DFT results

| Crystal | Symmetry | System | Functional | Remark | Result | experimental value |
|---|---|---|---|---|---|---|
| TiCrSe2 | P-3m1 | - | DFT-PBE | - | net spin moment 0.99 Bohr magnetons per atom | - |
| NaCl-type yttrium monosulfide | - | - | PET-MAD-S 1.6 (machine-learned potential) | - | atomic volume 21.2 A^3/atom | volume = 20.65 Å³/atom (diffraction) |
| Hf2TiN3 | I4/mmm | Zr substituting for Hf, 1 in 10 | PET-MAD-S 1.6 (machine-learned potential) | - | substitutional energy -0.03 eV | - |
| TaRhTe₄ | - | isolated sheet | RPBE | - | E_vac − EF 4.38 eV | - |
| Sc₂AlN₃ | I4/mmm, No. 139 | neutral Al-on-Sc antisite defect (Al_Sc), supercell size: 30 atoms | DFT-PBE | - | computed largest spacing between adjacent energy levels near the Fermi level 0.484 eV; computed energy of the lowest unoccupied state relative to the highest occupied state 0.484 eV | - |
| AlIn₃P₄ | P4̄3m, No. 215 | - | CHGNet 0.3.0 (machine-learned potential) | - | B0 42 GPa | - |
| SnGe₄Si(112̄0) slab | P3m1, No. 156 | H-passivated thin film, t = 8.3 Å | DFT-PBE | - | VBM depth below vacuum 4.53 eV | - |
| GaAlN₂(100) slab | Pmn2₁, No. 31 | slab thickness = 7.9 Å | PBE+D3(BJ) | - | VBM depth below vacuum 5.78 eV | - |
| CsICl2 | R-3m | (11-20) surface, 12.0 Å film | DFT (LDA) | - | surface energy 0.14 J/m² | - |
| lead chromate(010) slab | Cmmm, No. 65 | slab thickness = 13.4 Å | DFT-PBEsol | - | surface energy 0.50 J/m² | - |
| Rb2SbCl6 | Fm-3m | (111) surface, 5.8 Å film | DFT-PBEsol | - | E_vac − EF 5.22 eV | - |
| Pt₄Tl₂Bi₃I₃ | Cm, No. 8 | isolated sheet, 1-layer-thick film | PBE+D3(BJ) | - | heat of formation -0.12 eV per atom | - |
| InAlN₂ | P3m1, No. 156 | O atom occupying a N lattice site (O_N) (next to 3 Al and 1 In), 1-in-18 replacement | WC | doubtful: it includes the strain energy of another functional's geometry | substitutional energy -1.52 eV | - |
| MgZnSe₂ | - | (112̄0)-oriented slab, thickness t ≈ 8 Å | DFT-PBEsol | - | a-axis lattice constant 6.712 Å; unit-cell parameter b 7.077 Å; mean distance to the closest neighbouring atom 2.434 Å; out-of-plane distance between the outermost atoms 6.694 Å | - |
| NbAlMo | P3m1 | (11-20) surface, 4.5 Å film | revPBE | - | D(E) averaged from about 0.2 eV below to about 0.2 eV above EF 1.086 states/eV per atom | - |
| ZrS2 | P-3m1 | sheet, 1 layer | HSE06@PBE | - | VBM depth below vacuum 6.94 eV | ZrS2 (P-3m1): ionisation energy = 6.9 eV (single crystal, (001) face, photoemission threshold) |
| Mo₃CrN₄ | P6̄m2, No. 187 | neutral Mo vacancy (V_Mo) (site 1 of 2), supercell size: 32 atoms | DFT-PBEsol | - | D(E) averaged from about 0.4 eV below to about 0.4 eV above EF 0.506 states/eV per atom | - |
| IrAl₃(112̄0) slab | P6₃/mmc, No. 194 | slab thickness = 4.3 Å | DFT-PBE | - | surface energy 1.34 J/m² | - |
| InAl₂P₃ | Pmm2, No. 25 | neutral P vacancy (V_P) (site 4 of 4), supercell size: 24 atoms | DFT-r2SCAN | doubtful | total spin moment per cell 0.494 μ_B; highest spin moment of any atom 0.030 μ_B | - |
| Au3CuSn4 | C2/m | (100) surface, 5.5 Å film | PET-OMAD-S (machine-learned potential) | - | surface energy 0.97 J/m² | - |
| β-silicon nitride | - | C atom occupying a N lattice site (C_N) (site 1 of 2), 1-in-16 replacement | PBE+D3(BJ) | - | substitutional energy 3.57 eV | - |
| Hf₂ZrTiO₈ | I4̄, No. 82 | - | DFT-PBE | - | atomic volume 11.1 A^3/atom | - |
| KSrCO3F | P-6m2 | (11-20) surface, 5.2 Å film | DFT-r2SCAN | - | mean distance to the closest neighbouring atom 1.826 Å; film thickness measured between the outermost atomic centers 4.589 Å; smallest interatomic separation 1.261 Å | - |
| SnSb₂Te₄ | - | Cu atom occupying a Sn lattice site (Cu_Sn) in a sheet, 1-in-4 replacement | DFT-PBEsol | - | a-axis lattice constant 4.261 Å; out-of-plane distance between the outermost atoms 10.91 Å; average of the 6 shortest interatomic distances from the doping site 2.840 Å; relative change in area per atom -1.323 % | - |